{"compound": "C10F8", "space_group": "P21/c", "system": "at 1 gigapascals", "method": "rVV10", "volume per atom [Å^3/atom]": 11.3, "experiment": "C10F8 (P21/c) at ambient pressure: volume 11.76 Å³/atom (100 K, diffraction)"}
{"compound": "W2N3I3", "space_group": "Pm", "method": "rVV10", "volume per atom [Å^3/atom]": 24.4}
{"compound": "La2TiN2S2", "space_group": "I4/mmm", "method": "PET-OMAD-S (machine-learned potential)", "volume per atom [Å^3/atom]": 17.2}
{"compound": "Ni5Al", "space_group": "Pmmn", "method": "HISS", "remark": "doubtful: it relaxed to a cell whose proportions differ from the given one's by over 8%", "volume per atom [Å^3/atom]": 12.0}